compound  space group  case  theory  result  experimental value
NbP  I41md  ε_biax = +3% in the (110) plane, all other strains zero  GGA-PBEsol  softest optical mode frequency at q = 0 (negative if unstable) 171.9 1/cm  -
ordered SnSe0.2Te0.8  R-3m  ε_biax = +1% in the (0001) plane, all other strains zero  MACE-MPA-0 (machine-learned potential)  ΔE vs. the undeformed cell 1.693 meV atom⁻¹; direction-averaged in-plane stress σ_ip (positive for tension) 0.844 GPa  -
MnSiN2  Pna21  spins alternating (001) planes  vdW-DF-cx  magnetic moment per atom 0.0 μB/atom  -
Mn2SiWO7  Cm  -  GGA-PBEsol  E_f -2.1 eV atom⁻¹  -
zinc-blende GaN  F-43m  uniaxially strained by +1.5% along [111]  Stillinger-Weber (force field)  atomic volume 12 A^3/atom  unstrained GaN (P63mc): volume 11.52 Å³/atom (diffraction)
Mo3TiN4  P2/m  -  MACE-MPA-0 (machine-learned potential)  B_0 372 GPa  -
GaInSc2Y4N8  Cm  (001) plane strained biaxially by -1.2%  GGA-PBEsol  maximum distance from Ga to its first-shell neighbors 2.254 Å; out-of-plane strain ε_⊥ for the (001) orientation 0.722 %  -
SnSe  -  sheet, +1% biaxial strain in its plane  PW91  E_vac − E_CBM 3.5 eV  -